DFT results

In2GaAlAsP3 in Pmm2 | DFT (PBE) | incompressibility: 65 GPa
TiVCo2Si2 in Pmn21, (100) surface, 3.6 Å film | DFT (r2SCAN) | computed band gap: 0.00 eV
AlCu in C2/m, (001) face, 4.3 Å film | DFT (r2SCAN) | electron work function: 4.58 eV
tin monosulfide (SnS) in Pnma, (010) face, 10.0 Å film | DFT (LDA) | conduction band minimum below the vacuum level: 4.43 eV [observed: SnS (Pnma): electron affinity 3.65 eV (single crystal, 300 K, XPS and IPES)]
ordered Ge0.25Sn0.5Si0.25O2 in P2/m | DFT (PBEsol) | incompressibility: 225 GPa
monoclinic zirconia, (001) face, 5.2 Å film | DFT (PBE) | ionization potential: 7.07 eV
ordered BiSbSe1.5Te1.5 in Cm, (010) face, 6.3 Å film | DFT (PBEsol) | conduction band minimum below the vacuum level: 4.43 eV
CoRu2Si6 in Immm | PET-OMat-S (machine-learned potential) | volume per atom: 14.2 Å³/atom
ScBAs2 in Cm, point defect Sn_Sc (12-fold site), 1 in 9 | DFT (r2SCAN) | density of states N(E) averaged over approximately EF ± 0.4 eV: 0.242 states/eV per atom
ordered TiGa0.5Al0.5 in Pmmm, (110) face, 4.6 Å film | DFT (PBE) | electron work function: 4.31 eV
1T-tin diselenide | HSE06@PBE | computed band gap: 0.92 eV [observed: band gap 1.21 eV (300 K, piezoreflectance)]
Sr2CuAsO6 in Fm-3m | DFT (PBEsol) | lattice parameter along the a axis: 7.673 Å